Simulation summary

[r²SCANh] chalcopyrite silver indium telluride: calculated maximum gap around the Fermi energy = 1.085 eV, calculated energy separation between the highest filled and lowest empty states = 1.085 eV; vs experiment: band gap = 0.96 eV (chalcopyrite)
[HSE06] CdHgSTe [R3m, rhombohedral], neutral Te vacancy (V_Te) (next to 3 Cd and 1 Hg), 32 atoms/cell: calculated maximum gap around the Fermi energy = 0.432 eV, calculated energy separation between the highest filled and lowest empty states = 0.432 eV
[Hartree-Fock] Sr4N2HBr [R-3m, rhombohedral]: calculated maximum gap around the Fermi energy = 8.951 eV, calculated energy separation between the highest filled and lowest empty states = 8.951 eV
[r²SCAN] Sr2CaO3 [Fddd, orthorhombic], substitutional Sb impurity at the Ca site (Sb_Ca), 1/4 substitution: calculated maximum gap around the Fermi energy = 3.042 eV, calculated energy separation between the highest filled and lowest empty states = 0.000 eV
[r²SCAN] TiBr2I [Amm2, orthorhombic], neutral native I interstitial (I_i), 32 atoms/cell: calculated maximum gap around the Fermi energy = 0.330 eV, calculated energy separation between the highest filled and lowest empty states = 0.000 eV
[HSE06] Ga3PAs2 [Pm, monoclinic], neutral As vacancy (V_As) (site 1 of 4), 24 atoms/cell: calculated maximum gap around the Fermi energy = 0.343 eV, calculated energy separation between the highest filled and lowest empty states = 0.000 eV
[r²SCAN] Mg3BN3 (magnesium boron nitride) [P63/mmc, hexagonal], substitutional As impurity at the N site (As_N) (5-fold site), 1/24 substitution: calculated maximum gap around the Fermi energy = 0.661 eV, calculated energy separation between the highest filled and lowest empty states = 0.661 eV
[DSH] ordered Cd0.5Zn0.5I2 [P-4m2, tetragonal], substitutional Cu impurity at the Zn site (Cu_Zn), 1/4 substitution: calculated maximum gap around the Fermi energy = 3.305 eV, calculated energy separation between the highest filled and lowest empty states = 0.000 eV
[r²SCAN+D3(BJ)] HHgOF [P212121, orthorhombic], substitutional Br impurity at the O site (Br_O), 1/8 substitution: calculated maximum gap around the Fermi energy = 1.164 eV, calculated energy separation between the highest filled and lowest empty states = 0.000 eV
[PBEsol0] Al6P3AsSb2 [Pm, monoclinic], neutral As-on-Sb antisite (As_Sb) (site 1 of 2), 24 atoms/cell: calculated maximum gap around the Fermi energy = 2.026 eV, calculated energy separation between the highest filled and lowest empty states = 2.026 eV
[HSE06] Ga2Al2PAs3 [Pmm2, orthorhombic], neutral interstitial H atom (H_i), 32 atoms/cell: calculated maximum gap around the Fermi energy = 1.214 eV, calculated energy separation between the highest filled and lowest empty states = 0.000 eV
[DD-r²SCANH] tetragonal rutile tin dioxide, substitutional As impurity at the O site (As_O), 3.12% As-doped: calculated maximum gap around the Fermi energy = 2.194 eV, calculated energy separation between the highest filled and lowest empty states = 2.194 eV, net magnetic moment of the simulation cell (spin only) = 1 Bohr magnetons, maximum atom-resolved spin moment = 0.496 Bohr magnetons; vs experiment: undoped SnO2 (P42/mnm): band gap = 3.5 eV (approximate)
[HSE06] CuGaO2 (copper gallium oxide) [Pna21, orthorhombic], substitutional Zn impurity at the Cu site (Zn_Cu), 1/8 substitution: calculated maximum gap around the Fermi energy = 0.491 eV, calculated energy separation between the highest filled and lowest empty states = 0.000 eV; vs experiment: undoped CuGaO2 (Pna21): band gap = 1.47 eV (powder, diffuse reflectance absorption edge)
[evGW0@r²SCAN] LiSr2SiO4F [P21/m, monoclinic]: calculated maximum gap around the Fermi energy = 7.817 eV, calculated energy separation between the highest filled and lowest empty states = 7.817 eV
[r²SCANh] Na3Tl2Br5 [C2/m, monoclinic]: calculated maximum gap around the Fermi energy = 4.385 eV, calculated energy separation between the highest filled and lowest empty states = 4.385 eV
[HSE06] YSeF (yttrium fluoroselenide) [P-6m2, hexagonal]: calculated maximum gap around the Fermi energy = 2.319 eV, calculated energy separation between the highest filled and lowest empty states = 2.319 eV
[evGW0@PBEsol] chalcopyrite zinc silicon arsenide [I-42d, tetragonal], substitutional Ge impurity at the Si site (Ge_Si), 1/8 substitution: calculated maximum gap around the Fermi energy = 1.179 eV, calculated energy separation between the highest filled and lowest empty states = 1.179 eV; vs experiment: undoped ZnSiAs2 (I-42d): band gap = 1.7 eV
[r²SCAN+D3(BJ)-ATM] In8PAs6Sb [Fmm2], neutral Sb-on-As antisite (site 2 of 2), 32-atom cell: calculated maximum gap around the Fermi energy = 0.203 eV, calculated energy separation between the highest filled and lowest empty states = 0.203 eV
[r²SCAN0] double perovskite Cs2NaCeCl6, substitutional Rb impurity at the Cs site (Rb_Cs), 1/8 substitution (remark: doubtful): calculated maximum gap around the Fermi energy = 5.987 eV; vs experiment: Cs2NaCeCl6 (Fm-3m): optical gap = 3.52 eV (nanostructure, UV-vis absorption)
[HSE06] Ca3MoO6 [R-3, rhombohedral], substitutional vanadium impurity at the Mo site (site 2 of 2), 1/4 substitution: calculated maximum gap around the Fermi energy = 2.806 eV, calculated energy separation between the highest filled and lowest empty states = 0.920 eV, net magnetic moment of the simulation cell (spin only) = 1 Bohr magnetons, maximum atom-resolved spin moment = 0.177 Bohr magnetons
[rVV10] Ba2BiNbO6 [I4/m]: calculated maximum gap around the Fermi energy = 2.184 eV, calculated energy separation between the highest filled and lowest empty states = 2.184 eV; vs experiment: Ba2BiNbO6 (double perovskite, R-3): band gap = 2.8 eV (film, 300 K, UV-vis-NIR absorption)
[r²SCAN] CsB3H3 [Fm-3m, cubic], substitutional Al impurity at the B site (Al_B), 1/24 substitution: calculated maximum gap around the Fermi energy = 3.925 eV, calculated energy separation between the highest filled and lowest empty states = 3.925 eV
[HSE06] TlNiGaF6 [P312, trigonal], neutral native Ni interstitial (Ni_i), 27 atoms/cell: calculated maximum gap around the Fermi energy = 1.331 eV, calculated energy separation between the highest filled and lowest empty states = 1.331 eV, net magnetic moment of the simulation cell (spin only) = 6 Bohr magnetons, maximum atom-resolved spin moment = 1.794 Bohr magnetons
[MN15] Hf2PtS4Se2 [P3m1, trigonal], neutral Se-on-S antisite (Se_S) (site 1 of 4), 36 atoms/cell: calculated maximum gap around the Fermi energy = 2.442 eV, calculated energy separation between the highest filled and lowest empty states = 2.442 eV
[HSE12] ScInS3, neutral S vacancy (V_S) (next to 1 In and 2 Sc) in a sheet, 20 atoms/cell: calculated maximum gap around the Fermi energy = 2.778 eV, calculated energy separation between the highest filled and lowest empty states = 2.778 eV
[r²SCAN] CN [Pnnm, orthorhombic], substitutional Ni impurity at the N site (Ni_N), 1/24 substitution: calculated maximum gap around the Fermi energy = 1.329 eV, calculated energy separation between the highest filled and lowest empty states = 1.329 eV
[HISS] Cd4Se3Te [Amm2]: calculated maximum gap around the Fermi energy = 1.510 eV, calculated energy separation between the highest filled and lowest empty states = 1.510 eV
[HSE06] K2P3 [Fmmm], neutral P vacancy (4-fold site), 30-atom cell: calculated maximum gap around the Fermi energy = 0.729 eV, calculated energy separation between the highest filled and lowest empty states = 0.729 eV, net magnetic moment of the simulation cell (spin only) = 1 Bohr magnetons, maximum atom-resolved spin moment = 0.150 Bohr magnetons
[AM05] M-yttrium tantalate [C2/c, monoclinic]: calculated maximum gap around the Fermi energy = 4.078 eV, calculated energy separation between the highest filled and lowest empty states = 4.078 eV; vs experiment: optical gap = 5.0 eV (single crystal, absorption edge from Tauc plots of polarized transmittance)
[HSE06] Mg3Nb6O11 [P-3m1, trigonal], substitutional Ta impurity at the Nb site (Ta_Nb), 1/12 substitution: calculated maximum gap around the Fermi energy = 1.192 eV, calculated energy separation between the highest filled and lowest empty states = 1.192 eV
[r²SCAN] K2Li2PbO4 [C2/m], neutral F interstitial, 27-atom cell: calculated maximum gap around the Fermi energy = 1.938 eV, calculated energy separation between the highest filled and lowest empty states = 1.434 eV
[LAK] CsRbBrI [P4/mmm, tetragonal]: calculated maximum gap around the Fermi energy = 4.130 eV, calculated energy separation between the highest filled and lowest empty states = 4.130 eV